Simulation summary

Calculations on ordered AlAs₀.₅P₀.₅ (space group P3m1) (ε_biax = +3% in the (10-10) plane, all other strains zero) with PBE+D3 (remark: without LO-TO splitting) yield a top zone-centre optical mode of 387 cm⁻¹. With PBEsol, we obtain for Ca2SSe (space group P-6m2) (remark: without LO-TO splitting) a top zone-centre optical mode of 233 cm⁻¹. Calculations on HfSnO4 (space group P-4m2) with PBE (remark: without LO-TO splitting) yield a top zone-centre optical mode of 666 cm⁻¹. With GFN1-xTB (tight binding), we obtain for NiSi2 (space group Fm-3m) (remark: without LO-TO splitting) a top zone-centre optical mode of 184 cm⁻¹. With PBEsol, we obtain for defect chalcopyrite ZnIn₂Se₄ ((001) in-plane biaxial strain of +2.25%) (remark: without LO-TO splitting) a top zone-centre optical mode of 207 cm⁻¹. With MACE-MPA-0 (machine-learned potential), we obtain for In₃NPAs (space group Cm) (remark: without LO-TO splitting) a top zone-centre optical mode of 441 cm⁻¹. With PBEsol, we obtain for K2TaNbO6 (space group Fm-3m) (remark: without LO-TO splitting) a top zone-centre optical mode of 900 cm⁻¹. With rigid-ion Morse (force field), we obtain for SnSiO4 (space group P21) (remark: doubtful: it relaxed to a cell whose proportions differ from the given one's by over 8%; without LO-TO splitting) a top zone-centre optical mode of 1018 cm⁻¹. In the lab, unstrained SrTiO3 (cubic perovskite, Pm-3m) shows a highest zone-centre phonon of 544 cm⁻¹ (single crystal, 300 K, infrared ellipsometry). With rigid-ion Morse (force field), we obtain for cubic SrTiO₃ (space group Pm-3m) (+1.5% uniaxial strain parallel to [111]) (remark: without LO-TO splitting) a top zone-centre optical mode of 694 cm⁻¹. In experiments on ScN (Fm-3m), the highest zone-centre phonon is 340.7 cm⁻¹ (film, spectroscopic ellipsometry). With PBE, we obtain for ScN (space group Fm-3m) (at the lattice parameters of TiN) (remark: without LO-TO splitting) a top zone-centre optical mode of 451 cm⁻¹. With MACE-MPA-0 (machine-learned potential), we obtain for ordered HfSi₀.₅Ge₀.₅ (space group Pmmm) (remark: without LO-TO splitting) a top zone-centre optical mode of 293 cm⁻¹. Calculations on Li₄AuInSn₂ (space group R-3m) with PET-MAD-S 1.6 (machine-learned potential) (remark: without LO-TO splitting) yield a top zone-centre optical mode of 358 cm⁻¹. With PET-OMat-S (machine-learned potential), we obtain for RuCoIrSi₆ (space group Imm2) (remark: without LO-TO splitting) a top zone-centre optical mode of 432 cm⁻¹. With LDA, we obtain for NbTe₄ (space group P4/mcc) (remark: without LO-TO splitting) a top zone-centre optical mode of 232 cm⁻¹. With PBEsol, we obtain for an isolated sheet of WSe₂ (both in-plane lattice constants changed by +0.5%) (remark: without LO-TO splitting) a top zone-centre optical mode of 308 cm⁻¹. With PBEsol, we obtain for ordered Mg₀.₂₅Cd₀.₂₅Zn₀.₅S (space group P3m1) ((0001) in-plane biaxial strain of +0.5%) (remark: without LO-TO splitting) a top zone-centre optical mode of 377 cm⁻¹. Calculations on In3GaNSb3 (space group Pmm2) with PET-MAD-S 1.6 (machine-learned potential) (remark: without LO-TO splitting) yield a top zone-centre optical mode of 346 cm⁻¹. Experimentally, unstrained ZnO (P63mc) has a highest zone-centre phonon of 551.7 cm⁻¹ (single crystal, 10 K, inelastic neutron scattering). With PBE, we obtain for wurtzite ZnO (space group P63mc) (-0.8% uniaxial strain along [1-100]) (remark: without LO-TO splitting) a top zone-centre optical mode of 510 cm⁻¹. With PBEsol, we obtain for TlBiTe₂ (space group R-3m) (remark: without LO-TO splitting) a top zone-centre optical mode of 115 cm⁻¹. Calculations on ordered PbZr₀.₅Ti₀.₅O₃ (space group P4mm) with PBEsol (remark: without LO-TO splitting) yield a top zone-centre optical mode of 783 cm⁻¹. Experiment gives unstrained CuInO2 (3-layer polytype, R-3m) a highest zone-centre phonon of 678 cm⁻¹ (powder, Raman). Calculations on delafossite CuInO₂ ((11-20) in-plane biaxial strain of -1.6%) with PBEsol (remark: without LO-TO splitting) yield a top zone-centre optical mode of 683 cm⁻¹. Calculations on LaAgOS (space group P3m1) (-0.8% biaxial strain in the (0001) plane) with PET-OMat-S (machine-learned potential) (remark: without LO-TO splitting) yield a top zone-centre optical mode of 274 cm⁻¹. Calculations on Ru₅Ni (space group P-6m2) with SevenNet-0 (machine-learned potential) (remark: without LO-TO splitting) yield a top zone-centre optical mode of 310 cm⁻¹. Calculations on WC-type NbN (+3% uniaxial strain parallel to [1-100]) with PBE (remark: without LO-TO splitting) yield a top zone-centre optical mode of 504 cm⁻¹.